Computed values

the alpha-MoB (110) surface was studied in DFT-r2SCAN, where its E<sub>vac</sub> − E<sub>F</sub> equals 4.73 eV.
Within DFT-r2SCAN, Ba<sub>3</sub>In<sub>2</sub>Sb<sub>4</sub> (No. 62) (spin polarization neglected) is found to have a formation enthalpy of -0.93 eV atom⁻¹.
NiFeAl<sub>2</sub>S<sub>5</sub> (No. 17) was studied in r2SCAN+rVV10, where its magnetic moment per atom equals 0.01 μB/atom.
La<sub>3</sub>Sn (No. 63) was studied in DFT-r2SCAN, where its V/N equals 32.2 Å³/atom. Experiment gives La3Sn (Pm-3m) a volume of 33.65 Å³/atom (diffraction).
Within DFT-r2SCAN, CrAuAl2 (Fm-3m) is found to have a mass density of 8.11 g cm⁻³, an energy relative to competing phases of 204 meV per atom, an E<sub>coh</sub> per atom of 3.68 eV atom⁻¹ and a DOS at E<sub>F</sub> of 0.37 per eV per atom.
CaSbAs<sub>2</sub> (No. 2) was studied in r2SCAN+rVV10, where its formation enthalpy equals -0.62 eV atom⁻¹.
Within DFT-r2SCAN, ZnHf<sub>2</sub>O<sub>5</sub> (No. 36) is found to have a calculated direct gap E<sub>g</sub>^dir of 2.30 eV.
the As<sub>2</sub>O<sub>3</sub> (101) surface (No. 4) was studied in r2SCAN+rVV10, where its surface energy per unit area equals 0.51 J/m^2.
The (310) surface of Hg3Cd4Te6I2 (Cm) was studied in r2SCAN+rVV10, where its surface energy per unit area equals 0.27 J/m^2.
Within DFT-r2SCAN, Fe<sub>32</sub>AsSe<sub>8</sub>S<sub>23</sub> (No. 8) is found to have a maximum local magnetic moment of 3.06 μ_B, a magnetic polarization J of 0.00 T and an absolute spin polarisation at the Fermi level of 3 %.
Ba<sub>3</sub>Ir<sub>5</sub>O<sub>15</sub> (No. 127) was studied in DFT-r2SCAN, where its mass density equals 9.03 g cm⁻³, its energy relative to competing phases equals 103 meV per atom, its E<sub>coh</sub> per atom equals 5.10 eV atom⁻¹ and its DOS at E<sub>F</sub> equals 0.37 per eV per atom.
NiInGe (P4/nmm) was studied in DFT-r2SCAN, where its formation enthalpy equals -0.16 eV atom⁻¹.
MnFeF<sub>6</sub> (No. 15) was studied in DFT-HSE06, where its calculated bandgap energy equals 3.15 eV.
Ni<sub>3</sub>Pd<sub>4</sub>Ag (No. 123) was studied in DFT-r2SCAN, where its formation enthalpy equals 0.01 eV atom⁻¹.
Within DFT-r2SCAN, Nb<sub>2</sub>Mn<sub>4</sub>Al<sub>3</sub>C<sub>3</sub> (No. 63) is found to have a bulk modulus of 145 GPa.
FeCoSi (No. 12) was studied in DFT-r2SCAN, where its bulk modulus equals 222 GPa.
CaAl<sub>2</sub>O<sub>4</sub> (No. 11) was studied in DFT-r2SCAN, where its G equals 101 GPa and its elastic modulus equals 252 GPa.
Within r2SCAN+rVV10, GeSb2Se6 (P1) is found to have a mass density of 5.37 g cm⁻³, an energy relative to competing phases of 39 meV per atom and an E<sub>coh</sub> per atom of 3.10 eV atom⁻¹.
SrCa3Fe4Sn12 (Pm-3n) was studied in DFT-r2SCAN, where its maximum local magnetic moment equals 2.47 μ_B, its magnetic polarization J equals 0.00 T, its absolute spin polarisation at the Fermi level equals 0.00 % and its E(lowest non-FM order) − E(FM) equals -54.5 meV per magnetic atom.
Within r2SCAN+U+rVV10, Mn<sub>2</sub>FeO<sub>6</sub> (No. 162) is found to have a formation enthalpy of -1.54 eV atom⁻¹.
Within the RPA on formation and cohesion (on r2SCAN's orbitals), Sc<sub>2</sub>Zr<sub>4</sub>O<sub>8</sub>Se<sub>2</sub>S (No. 164) (remark: from hcp Zr) is found to have a formation energy in the random phase approximation of -3.16 eV atom⁻¹.
Within DFT (LDA), Co5Ga8 (I-43m) is found to have a G of 59 GPa and an elastic modulus of 160 GPa.
Within r2SCAN+U, InTiIrO<sub>5</sub> (No. 9) is found to have a mass density of 7.77 g cm⁻³ and an energy relative to competing phases of 139 meV per atom.
VPdAu (No. 44) was studied in DFT (LDA), where its G equals 95 GPa and its elastic modulus equals 251 GPa.